DFT-LDA predicts that a 2D sheet of Janus SnSSe (1L) (remark: doubtful) has an electron affinity of 5.41 eV. revPBE gives the (100) face of monoclinic Cd₂ZnS₃ [C2, no. 5] (18.0-Å-thick slab) a VBM depth below vacuum of 5.96 eV. r2SCAN meta-GGA predicts that tetragonal InSn₃ [I4/mmm, no. 139] (remark: doubtful: it includes the strain energy of another functional's geometry) has an E_form of 0.18 eV/atom. DFT (PBEsol) predicts that an O_{N} center (next to 2 In and 4 Sc) in tetragonal YSc₂InN₄ [P4/mmm, no. 123] (1 of 16 replaced) (remark: doubtful) has a total magnetic moment per cell of 0.182 μ_B and a largest local magnetic moment (spin contribution) of 0.015 μ_B. DFT-LDA gives a sheet of Pb8Se5S3 an E_form of -0.23 eV/atom. PBE+D3(BJ) gives a sheet of Sb4SSeTe4 [Cm] (1 layer) an avg. NN distance rNN of 2.894 Å, a vertical distance between the top and bottom atoms of 7.319 Å, a lattice constant a of 4.137 Å and a lattice constant b of 7.169 Å. DFT (PBEsol) predicts that an O_{N} center (next to 2 Ga, 2 Sc and 2 Y) in orthorhombic Sc₂YGaN₄ [Pmmm, no. 47] (1 of 16 replaced) has a lattice constant a of 3.173 Å, a lattice constant b of 4.627 Å, a unit cell dimension c of 6.303 Å, a doped-site bond distance d_avg, averaged over the 6 nearest neighbours of 2.317 Å and a relative change in mean atomic volume of -0.272 %. PBEsol+D3 predicts that corundum-type In₂O₃ has a computed energy band gap of 0.95 eV. When it is measured, the optical gap is 3.08 eV (rhombohedral (corundum-type), from the matched diffraction card and hexagonal indexing, powder, UV-visible absorption). DFT (PBEsol) predicts that the (010) face of orthorhombic ordered MnP₀.₅As₀.₅ [Pmc2₁, no. 26] (11.8-Å-thick slab) has a DOS near EF (about ±0.2 eV) of 0.613 states/eV per atom, a spin polarization around the Fermi energy of -6.11 % and a largest local magnetic moment (spin contribution) of 2.792 μ_B. SevenNet-l3i5 (machine-learned potential) gives the (11-20) surface of NbSiC2 [P3m1] (8.0 Å film) an E_surf of 1.57 J m-2. DFT (PBE) gives the (001) face of rock-salt NiO (4.1-Å-thick slab) (remark: not the ground state; doubtful: it includes the strain energy of another functional's geometry) an E_surf of 0.32 J m-2. DFT (PBEsol) gives Cu substituting for Ir in Ru5Ir [R32] (1 in 4) an energy of substitution of 1.28 eV. DFT (PBE) predicts that the (110) face of cubic ZnS (7.7-Å-thick slab) has an electron affinity of 3.68 eV. Measurements on it find an electron affinity of 3.8 eV ((110) face, photoemission ionisation energy minus band gap). AM05 predicts that a V_{Si}⁰ center (site 1 of 2) in monoclinic SiO₂ [P2₁, no. 4] (36-atom simulation cell) has a total magnetic moment per cell of 4 μ_B and a largest local magnetic moment (spin contribution) of 0.918 μ_B. DFT (PBE) predicts that the (11-20) surface of CdBeSeTe [P3m1] (10.4 Å film) has an avg. NN distance rNN of 2.367 Å, a distance between the top and bottom atomic planes of the slab of 8.873 Å and a smallest interatomic separation of 2.139 Å. r2SCAN meta-GGA gives cubic Laves phase HfZn₂ (remark: doubtful) a DOS near EF (about ±0.4 eV) of 0.841 states/eV per atom. DFT (PBEsol) predicts that the (110) surface of LiSi2N3 [Cmc21] (4.6 Å film) (remark: doubtful: it includes the strain energy of another functional's geometry) has an E_surf of 1.76 J m-2. DFT (PBEsol) predicts that a Ga_{Si} center (next to 4 Si) in trigonal ordered Si₀.₅Ge₀.₅ [P3̄m1, no. 164] (6.25% Ga-doped, under -1.2% (0001) epitaxial strain) has a lattice constant a of 3.869 Å, a unit cell dimension c of 13.04 Å and a relative change in mean atomic volume of 0.495 %. optB88-vdW predicts that the (112̄0) face of trigonal SnGe₂Se₂Te [P3m1, no. 156] (4.2-Å-thick slab) has an electron affinity of 4.08 eV. DFT (PBEsol) gives the (101̄0) face of rhombohedral ordered Sc₀.₅Ga₀.₅N [R3̄m, no. 166] (4.5-Å-thick slab) an electron affinity of 3.02 eV. r2SCAN meta-GGA gives a Cu_{Au} center in CsCl-type MgAu (1 of 16 replaced) a DOS near EF (about ±0.4 eV) of 0.267 states/eV per atom. DFT (PBE) gives the (010) face of orthorhombic PtAuSn₈ [C222, no. 21] (5.9-Å-thick slab) an avg. NN distance rNN of 2.802 Å, a distance between the top and bottom atomic planes of the slab of 2.788 Å and a smallest interatomic separation of 2.791 Å. DFT-LDA gives rhombohedral CuCrS₂ [R3m, no. 160] a largest local magnetic moment (spin contribution) of 3.174 μ_B. Measurements on it find an ordered moment of 2.37 μB (for Cr, by neutron diffraction). DFT (PBE) gives a neutral H interstitial in MnP-type WP [Pnma] (32-atom cell, P-rich) a defect formation energy of 0.98 eV.